Computed values

orthorhombic AgTaS₃ in Cmcm, orthorhombic by optB88-vdW → near-Fermi-level density of states (DOS, window half-width ≈ 0.4 eV) 0.057 states/eV per atom
β-MoGe₂, Bi_{Ge}, on 1 of 18 sublattice sites by DFT (PBEsol) → near-Fermi-level density of states (DOS, window half-width ≈ 0.4 eV) 0.299 states/eV per atom
hexagonal MgBi in P6̄m2, hexagonal, In_{Bi}, 1-in-18 doping, with +1% equibiaxial strain parallel to (0001) by DFT (PBEsol) → near-Fermi-level density of states (DOS, window half-width ≈ 0.4 eV) 0.522 states/eV per atom
trigonal TiSnSe in P3m1, trigonal by WC → near-Fermi-level density of states (DOS, window half-width ≈ 0.4 eV) 0.621 states/eV per atom
cubic LiPtGa₂ in Fm3̄m, cubic by DFT (PBE) → near-Fermi-level density of states (DOS, window half-width ≈ 0.4 eV) 0.229 states/eV per atom
Ti2WSi3Ge3 in C2 by PBEsol+SOC → near-Fermi-level density of states (DOS, window half-width ≈ 0.4 eV) 0.322 states/eV per atom
tetragonal Sr₃Hf₂TaO₉ in P4/mmm, tetragonal, Cl_{O} (site 2 of 4), on 1 of 18 sublattice sites by vdW-DF-cx (remark: doubtful: the average over energy may be far from the value at the Fermi level itself, and can even change the other way) → near-Fermi-level density of states (DOS, window half-width ≈ 0.4 eV) 0.152 states/eV per atom
Be12Pt in I4/mmm, neutral Be vacancy (site 1 of 3), 52-atom cell by DFT (r2SCAN) → near-Fermi-level density of states (DOS, window half-width ≈ 0.4 eV) 0.137 states/eV per atom
trigonal Mn₃SeTe₂ in P3̄m1, trigonal by DFT (PBEsol) → near-Fermi-level density of states (DOS, window half-width ≈ 0.4 eV) 0.727 states/eV per atom, spin polarization ratio near the Fermi energy -36.68 %, largest atomic spin magnetic moment 3.940 μB
fcc Co by DFT (PBEsol) → near-Fermi-level density of states (DOS, window half-width ≈ 0.4 eV) 1.137 states/eV per atom, spin polarization ratio near the Fermi energy -61.10 %, largest atomic spin magnetic moment 1.685 μB [lab value: Co (cubic close-packed (fcc), nanocrystalline, Fm-3m): ordered moment = 1.8 μB (film, 21.6 nm, for Co, 300 K, SQUID magnetometry)]
cubic KBi₂ in Fd3̄m, cubic, Ge_{Bi}, on 1 of 16 sublattice sites by DFT (LDA) (remark: doubtful: the k-mesh, or the interpolation on it, may be too coarse) → near-Fermi-level density of states (DOS, window half-width ≈ 0.4 eV) 0.264 states/eV per atom
cubic Li₃Cd in Fm3̄m, cubic by DFT (PBEsol) → near-Fermi-level density of states (DOS, window half-width ≈ 0.4 eV) 0.425 states/eV per atom